First-principles data

Rb3OI [P63/mmc], (11-20) surface, 11.6 Å film | HSEsol+SOC | computed band gap: 1.55 eV
Mg2ZnCd2O5 [Cm, monoclinic] | PBEsol | energy of mixing from Mg2Zn3O5 and Mg2Cd3O5 in the Imm2 structure: 3.404 meV/atom
BaGa2Ge2 [Cmcm] | PET-MAD-S 1.6 (machine-learned potential) | lowest optical phonon at the zone centre (negative if imaginary): 61.37 cm⁻¹
ordered Ta1.25Nb0.75N3 [Pm, monoclinic] | GAM (remark: doubtful: it includes the strain energy of another functional's geometry) | energy of mixing from Ta2N3 and Nb2N3 in the Pnma structure: -10.81 meV/atom
AuSnAs(100) slab [C2, monoclinic], 16.7 Å film | r2SCAN | work function: 4.98 eV
Ca5MgS6 [C2/m, monoclinic], In(Ca) defect (site 1 of 3), 20% In | r2SCAN | net spin moment of the cell: 0.969 μB | largest spin moment on one atom: 0.339 μB
Nb4ZnSnC2 [P-6m2] | PBEsol (remark: without LO-TO splitting) | highest zone-center phonon: 656 cm⁻¹
Sc3RuCo2Sn3 [P-62m, hexagonal] | BEEF-vdW (remark: doubtful: it includes the strain energy of another functional's geometry) | formation energy: -0.44 eV per atom
barium indate [C2/c, monoclinic] | r2SCANh | computed widest gap near the Fermi level: 1.994 eV | computed gap between filled and empty levels: 1.994 eV; vs measured: Ba2In2O5 (Ima2): optical gap = 2.94 eV (at an unstated temperature, by diffuse reflectance spectroscopy, on a polycrystal)
Sc2Pt10SiGe [I4/mmm, tetragonal] | PBEsol | formation energy: -0.89 eV per atom
Ga5AlNP5 [Pm, monoclinic], N(P)^× defect (site 2 of 5), 24-atom cell, from the pure elements | HSE06 (remark: doubtful: it includes the strain energy of another functional's geometry) | formation energy: 0.78 eV
tungsten sulfoselenide [C2/m, monoclinic] | LDA (remark: doubtful: it includes the strain energy of another functional's geometry) | energy of mixing from WSe2 and WS2 in the P63/mmc structure: 0.341 meV/atom
Ti10ZnSb5 [C2, monoclinic], v(Sb)^× defect (next to 10 Ti), 32-atom cell, from the pure elements | PET-MAD-S 1.6 (machine-learned potential) | formation energy: 3.85 eV
GaAl3Sb2As2 [Amm2] | AM05 | electron effective mass: 0.07 electron masses
double perovskite Ba2MgMoO6, Sb(Mg) defect, 1 in 4 | BLYP | net spin moment of the cell: 2.926 μB | largest spin moment on one atom: 0.707 μB
ScPtGa [P31m, trigonal], Ge(Ga) defect, 1 in 9 | PBEsol | density of states within about 0.4 eV of the Fermi level: 0.535 states/eV per atom